Computed values

We ran DFT (PBE) on a neutral Hg vacancy defect (VHg) in stannite HgCu2SiTe4 (space group I-42m) (32-atom host supercell) and found that its average displacement of first-nearest-neighbor atoms away from the defect site is -0.239 Å and its maximum change in position of a host atom is 0.252 Å.
We ran DFT (r2SCAN) on Sc6B2TlSn (space group Fm-3m) and found that its average volume per atom is 20.3 Å³/atom.
We ran vdW-DF-C09 on the (11-20) surface of TlYS2 (space group R-3m) (4.0 Å film) and found that its E_surf is 0.75 J m-2.
When S substituting for N in WMoN2 (space group P63/mmc) (1 in 16) is calculated with r²SCAN+SOC, the electronic DOS in a window of about ±0.4 eV centered on the Fermi energy is 0.416 states/eV per atom.
When ZnMnSe2 (11-20) (space group P3m1) (film 8.1 angstroms in thickness) is calculated with DFT (PBEsol), the magnetic moment per atom is 1.25 μB/atom.
When ordered Al0.25Ga0.75N (space group P-43m) is calculated with DFT (PBEsol), the modulus of rigidity (Hill average) is 108.9 GPa, the Young's modulus (Voigt–Reuss–Hill average) is 274.6 GPa, the C11 is 274.8 GPa, the C12 is 150.1 GPa, the C44 is 158.2 GPa and the Hill-averaged Poisson ratio is 0.261.
We ran PBE+D4 on Li3PSe4 (space group I-42m) and found that its hole effective mass m_h* harmonically averaged over directions is 0.912 m0.
We ran PET-MAD-S 1.6 (machine-learned potential) on Sn3Rb (0001) (space group P63/mmc) (film 5.4 angstroms in thickness) and found that its E_surf is 0.21 J m-2.
We ran DFT (PBE) on a neutral Sc vacancy defect (VSc) (site 1 of 3) in AlSc2N3 (space group P-3m1) (48-atom host supercell) and found that its average displacement of first-nearest-neighbor atoms away from the defect site is 0.099 Å and its maximum change in position of a host atom is 0.108 Å.
When Al2CuAg (11-20) (space group R3m) (film 8.6 angstroms in thickness) is calculated with DFT (PBE), the work function φ is 4.07 eV.
When alpha-Al2O3 (space group R-3c) is calculated with HSE06@PBE, the theoretical lowest direct bandgap is 7.931 eV. In the lab, it shows a band gap of 8.8 eV (α (sapphire)).
When Zr2CS MAX phase (11-20) (film 5.1 angstroms in thickness) is calculated with DFT (PBEsol), the mean nearest-neighbour (NN) spacing is 2.315 Å, the vertical distance between the film's topmost and bottommost nuclei is 3.819 Å and the shortest interatomic distance is 2.189 Å.
When cubic ScN (001) (film 6.7 angstroms in thickness) is calculated with DFT-LDA, the electronic DOS in a window of about ±0.2 eV centered on the Fermi energy is 0.022 states/eV per atom.
When MoNbSe4 (space group Cm) is calculated with rev-vdW-DF2, the electronic DOS in a window of about ±0.2 eV centered on the Fermi energy is 0.620 states/eV per atom.
We ran DFT (PBE) on Föppl-structure LiO and found that its static dielectric constant is 10.1.
We ran PET-OMAD-S (machine-learned potential) on Ru2Mg3 (space group P4132) and found that its average volume per atom is 16.3 Å³/atom. In the lab, Ru2Mg3 (P4132) shows a volume of 16.68 Å³/atom (293 K, diffraction).